First-principles data

crystal & symmetry & case & method & volume [Å³/atom] & experiment \\
\hline
Hf$_4$ZrN$_4$ & I4/m, tetragonal & - & r²SCAN & 13.0 & - \\
AgAu3Sb & C2/c & - & r²SCAN & 19.0 & - \\
Fe4CoGa5 & P4/mmm & +1% biaxial strain in the (001) plane & PBEsol & 11.7 & - \\
C$_{10}$H$_8$I$_2$N$_2$Pt & C2/c, monoclinic & at 0.5 GPa & rVV10 & 12.4 & C10H8I2N2Pt (C2/c) at ambient pressure: volume 13.24 Å³/atom (295 K, diffraction) \\
In$_2$GaTe$_2$S & P4mm, tetragonal & at 3 GPa & rev-vdW-DF2 & 26.6 & - \\
Y2MnS4 & Fd-3m & +2% uniaxial strain along [001] & PBEsol & 23.4 & - \\
C8H4As2 & P21/c & - & r²SCAN+D3(BJ) & 14.8 & - \\
Cu$_6$MgGe & Cmmm, orthorhombic & Cmmm order & PBEsol & 12.4 & - \\
Fe$_4$CoIn$_2$ & R$\bar{3}$m, rhombohedral & - & PBEsol & 13.4 & - \\
Nb$_3$Cr$_2$ & P4/mmm, tetragonal & - & mBEEF & 15.0 & - \\
C$_2$H$_9$N$_4$Te$_4$P & Cc, monoclinic & - & rVV10 & 16.6 & - \\
MoPt$_3$ & P6$_3$/mmc, hexagonal & - & HSE06 & 15.0 & - \\
indium monobismuthide & Fm$\bar{3}$m, cubic & - & r²SCAN-L & 31.2 & InBi (P4/nmm): volume 29.88 Å³/atom (diffraction) \\
HgZn$_4$Te$_5$ & R3m, rhombohedral & +2% uniaxial strain along [0001] & PBEsol & 29.5 & - \\
CsCl-type ruthenium monoaluminide & - & -1.6% biaxial strain in the (110) plane & PBEsol & 12.9 & unstrained RuAl (Pm-3m): volume 13.39 Å³/atom (diffraction) \\
indium(III) antimonide & P4$_2$/mnm, tetragonal & - & HSE06 & 37.0 & InSb (F-43m): volume 33.85 Å³/atom (diffraction) \\